DFT results

* InGa4AlSb6 (P3m1): HSE calculated E_g^dir 0.483 eV
* K2NaH3F6 (C2/m): r²SCAN+D4 static dielectric constant 5.1
* MoO3-II: HSE calculated E_g^dir 4.256 eV; vs observed: MoO3 (orthorhombic alpha-MoO3, Pnma): smallest direct gap = 3.2 eV (nanostructure, diffuse reflectance spectroscopy)
* TaTiN2 (Cmc2_1): r²SCAN formation energy -1.45 eV/atom